Crystal & Space group & Case & Theory & Remark & Formation enthalpy [eV atom⁻¹] & experimental value \\
\hline
GeSi$_9$ & Imm2 & - & MS-B86bl & doubtful: it includes the strain energy of another functional's geometry & 0.01 & - \\
PtSiO$_3$ & C2/m & - & PBEsol & doubtful: it includes the strain energy of another functional's geometry & -1.53 & - \\
HfZrSi4C6 & Cm & - & mBEEF & - & -0.19 & - \\
La3Zn2Ga & P4/mmm & - & r2SCAN+D3(BJ)-ATM & - & -0.42 & - \\
K$_2$OsO$_2$Br$_2$Cl$_2$ & Fmmm & - & r2SCAN & - & -1.40 & - \\
Na$_2$TlBiBr$_6$ & R3 & - & vdW-DF-C09 & doubtful: it includes the strain energy of another functional's geometry & -1.38 & - \\
Sr3PCl3 & Pm-3m & - & r2SCAN & - & -2.33 & - \\
calcium magnesium silicide (CaMgSi) & F$\bar{4}$3m & - & r2SCAN & - & -0.41 & - \\
MgPdZn & Amm2 & - & OFR2 & doubtful: it includes the strain energy of another functional's geometry & -0.47 & - \\
VTa$_3$ & P4/mmm & - & HSE06 & - & 0.06 & - \\
BaSrAl$_4$ & F$\bar{4}$3m & - & r2SCAN & - & -0.25 & - \\
MgCd$_4$S$_5$ & I$\bar{4}$ & - & PBEsol+D3(BJ) & doubtful: it includes the strain energy of another functional's geometry & -0.82 & - \\
HfPd2In & Fm-3m & - & rVV10 & - & -0.64 & - \\
aluminum nitride (AlN) & P6$_3$/mmc & - & LDA & - & -1.66 & AlN (P63mc): formation enthalpy -76.1 kcal/mol (298 K, dissociation pressure) \\
BeZn$_4$S$_4$Te & R3m & - & r2SCAN & - & -0.85 & - \\
HfRh$_6$Ga & P4/mmm & - & r2SCAN & - & -0.54 & - \\
HfTi$_2$In$_3$ & P$\bar{3}$m1 & - & AM05 & doubtful: it includes the strain energy of another functional's geometry & -0.07 & - \\
HfZrPtS$_6$ & P3m1 & - & r2SCAN+rVV10 & doubtful: it includes the strain energy of another functional's geometry & -1.42 & - \\
ScTi & P$\bar{6}$m2 & 1 + 1 superlattice & HSE06 & doubtful: it includes the strain energy of another functional's geometry & 0.13 & - \\
Cd3S2Se & Immm & - & r2SCAN & - & -0.71 & - \\
LaAgSeS & P3m1 & - & LDA & - & -1.32 & - \\
rock salt gallium antimonide & - & - & HSE06 & doubtful: it includes the strain energy of another functional's geometry & 0.06 & GaSb (F-43m): formation enthalpy -41.9 kJ/mol \\
Cd$_2$Be$_2$S$_3$Se & Amm2 & - & LDA & doubtful: it includes the strain energy of another functional's geometry & -0.78 & - \\
Ti$_3$CrN$_4$ & Pm$\bar{3}$m & - & AM05 & doubtful: it includes the strain energy of another functional's geometry & -1.74 & - \\
potassium nitrate (KNO$_3$) & R3m & - & PBEsol & - & -1.12 & KNO3 (rhomb): formation enthalpy -494.5 kJ/mol (298 K) \\
Lu2ZrN2 & R-3m & - & HSE06+D3(BJ) & - & -1.59 & - \\
hafnium nitride (HfN) & P6$_3$/mmc & - & PET-OMAD-S (machine-learned potential) & - & -1.91 & HfN (B1, Fm-3m): formation enthalpy -88.2 kcal/mol, or -1.91 eV/atom (298 K) \\
Al3SiCN3 & Pm & - & SCAN+rVV10 & - & -1.34 & - \\
In4GaP4As & Imm2 & - & PBEsol & - & -0.23 & - \\
In5P3As2 & I-4m2 & - & LDA & - & -0.21 & - \\
PdAuAgIn & I-4m2 & - & r2SCAN-L & - & -0.26 & - \\
Pt3Si2 & Cmcm & - & WC & doubtful: it includes the strain energy of another functional's geometry & -0.68 & - \\